{"compound": "Mn3CsO4", "space_group": "P-62c", "method": "r²SCAN+U", "V/N [Å³/atom]": 18.2}
{"compound": "L21 VRu2Si", "method": "r2SCAN", "V/N [Å³/atom]": 12.8}
{"compound": "SnInTh", "space_group": "I4_1/amd", "method": "PBE", "V/N [Å³/atom]": 27.9}
{"compound": "Ni2LaP2", "space_group": "I4/mmm", "measured": "volume 15.47 Å³/atom (diffraction)", "method": "PBE", "V/N [Å³/atom]": 15.6}
{"compound": "Li4NiWO6", "space_group": "C2", "method": "PBE", "V/N [Å³/atom]": 9.0}
{"compound": "CrTlO2", "space_group": "R-3m", "method": "r²SCAN+rVV10", "V/N [Å³/atom]": 12.9}
{"compound": "K3BP2", "space_group": "I4/mmm", "measured": "K3BP2 (C2/c): volume 29.20 Å³/atom (diffraction)", "method": "r²SCAN+rVV10", "V/N [Å³/atom]": 26.6}
{"compound": "Mn5Fe2S8", "space_group": "C2", "method": "r²SCAN+rVV10", "V/N [Å³/atom]": 20.7}
{"compound": "NbCoTe2", "space_group": "P2_1/c", "measured": "volume 22.37 Å³/atom (298 K, diffraction)", "method": "r²SCAN+rVV10", "V/N [Å³/atom]": 22.8}
{"compound": "HfScB4", "space_group": "P6/mmm", "method": "r2SCAN", "V/N [Å³/atom]": 10.0}
{"compound": "TaAlLi4N4", "space_group": "P2/m", "method": "HSE06", "V/N [Å³/atom]": 8.8}
{"compound": "manganese(II) metaphosphate (MnP2O6)", "space_group": "C2/c", "method": "r²SCAN+U", "V/N [Å³/atom]": 12.1}
{"compound": "baddeleyite-type niobium oxynitride", "space_group": "P2_1/c", "measured": "volume 10.65 Å³/atom (diffraction)", "method": "r²SCAN+rVV10", "V/N [Å³/atom]": 10.7}
{"compound": "Sn2K2O3", "space_group": "I2_13", "measured": "Sn2K2O3 (R-3m): volume 21.28 Å³/atom (diffraction)", "method": "r2SCAN", "V/N [Å³/atom]": 20.9}
{"compound": "NdLi7C2", "space_group": "P4/mmm", "method": "optB88-vdW", "V/N [Å³/atom]": 19.7}
{"compound": "LiSClO3", "space_group": "P1", "method": "r2SCAN", "V/N [Å³/atom]": 19.2}